Computed values

## 3C-SiC [F-43m]
DFT (PBE) results
calculated electronic band gap: 1.4 eV
observed: band gap = 2.2 eV (3C, bulk)

## Zn₂MgO₃ [#139], uniaxially strained by -2.25% along [001]
DFT (PBEsol) results
electron effective mass m*: 0.24 m_0

## luzonite Cu₃AsS₄
PET-MAD-S 1.6 (machine-learned potential) results
formation energy per atom: -0.3 eV/atom
observed: Cu3AsS4 (Pmn21): formation enthalpy = -172.2 kJ/mol (powder, 298 K, EMF)

## silver subfluoride (Ag₂F) [#164], uniaxially strained by +1% along [11̄00]
DFT (PBEsol) results
lowest optical phonon frequency at Γ (imaginary shown as negative): 80.41 cm⁻¹
electron-phonon coupling parameter: 0.279
mean free path l_e of conduction electrons at 300 K: 16.30 nm

## AlBP₂ [#156]
DFT (PBEsol) results
C33: 303.2 GPa
C44: 54.86 GPa
Poisson's ratio (Voigt–Reuss–Hill average): 0.228
H_V (empirical estimate): 10.87 GPa
longitudinal wave speed c_L in a polycrystal: 8.820 km s⁻¹
speed of sound (shear waves, polycrystal): 5.235 km s⁻¹

## rock-salt YS [#225]
DFT (PBE) results
near-Fermi-level density of states (DOS, window half-width ≈ 0.2 eV): 0.459 states/eV per atom
mean carrier speed at the Fermi energy: 8.639 10⁵ m/s

## CuGeP₂ [#122]
DFT (PBE) results
remark: doubtful: it includes the strain energy of another functional's geometry
formation energy per atom: 0.0 eV/atom

## Al₂AsSb [#115]
rSCAN results
remark: without LO-TO splitting
ω_max(Γ): 365 cm⁻¹

## BN [F-43m]
GW (G0W0 from PBE) results
calculated electronic band gap: 6.0 eV
observed: band gap = 6.0 eV (cubic (zincblende), indirect)

## gamma AlTi
DFT (PBE) results
near-Fermi-level density of states (DOS, window half-width ≈ 0.4 eV): 0.886 states/eV per atom

## A15 Nb₃Si [#223]
DFT (PBEsol) results
cell volume per atom: 16 Å3/atom
observed: Nb3Si (Pm-3m): volume = 18.79 Å³/atom (diffraction)

## Li₂CP₂ [#139]
PET-OMat-S (machine-learned potential) results
shear modulus (VRH average): 5.36 GPa
E_VRH: 14.83 GPa
C11: 38.32 GPa
C12: 10.41 GPa
C13: 15.91 GPa
C33: 30.94 GPa

## RuTaNbC [#187]
r2SCAN meta-GGA results
formation energy per atom: -0.5 eV/atom

## MgO [Fm-3m], -2.4% biaxial strain in the (111) plane
DFT (PBE) results
cell volume per atom: 9 Å3/atom
observed: unstrained MgO (Fm-3m): volume = 9.35 Å³/atom (300 K, diffraction)

## rock-salt LaSb [#225]
DFT (PBEsol) results
remark: doubtful
electrical resistivity at 300 K: 38 micro-ohm cm

## TiAl3 [P4/mmm], on the lattice of CoAl3
DFT-LDA results
remark: doubtful
mean carrier speed at the Fermi energy: 3.767 10⁵ m/s